Calculated properties

crystal, symmetry, system, functional, remark, result, experiment
ScY, P6̄m2, "neutral vacant Sc site, (0001) biaxial strain ε = -2.4%, 36-atom cell, Y-rich limit", DFT-PBEsol, -, E_f 1.81 eV, -
PbBr₂ (lead bromide), Cmce, "atomically thin sheet, N = 4 layers", DFT (LDA), -, calculated Eg^dir 2.378 eV, "bulk PbBr2 (Pnma): optical gap 3.93 eV (8 K, two-photon excitation spectroscopy)"
(0001)-oriented ilmenite cobalt titanate surface, -, t_film = 13.8 Å, DFT-PBEsol, -, D(E) averaged from about 0.2 eV below to about 0.2 eV above EF 0.697 states/eV per atom; spin polarization near EF -100 %; largest local spin magnetic moment μ_spin 2.397 μ_B, -
Al5P4As, R3m, -, DFT (LDA), doubtful: it includes the strain energy of another functional's geometry, E_f -0.59 eV per atom, -